First-principles data

Compound	Symmetry	experiment	Functional	Volume [Å³ per atom]
mercury nickel selenide (HgNiSe₂)	P3̄m1	-	r2SCAN+rVV10	21
Sc₇Ni₃P₃S₅	Pmm2	-	r2SCAN	17
SnGeS₃	C2/m	SnGeS3 (P21/c): volume = 24.47 Å³/atom (diffraction)	rev-vdW-DF2	28
niobium nickel phosphide (Nb₂Ni₃P₄)	R3̄m	-	r2SCAN+rVV10	14
cadmium scandium oxide (Cd₂Sc₂O₅)	C2/m	-	r2SCAN+rVV10	13
B2O3	Cmc21	B2O3 (P3121): volume = 9.05 Å³/atom (diffraction)	r2SCAN	7
CoTiO₃F	Cc	-	r2SCAN+U	11
NbV3Cr4Al4	P-3m1	-	PBEsol	14
Ag3ZnO2	Pmm2	-	r2SCAN	15
sodium copper oxide (NaCu₂O₂)	C2/m	-	r2SCAN+U	12
In₂SbSe₅	P3m1	-	r2SCAN+rVV10	27
Cr₆Ru intermetallic	I4/mmm	-	r2SCAN	13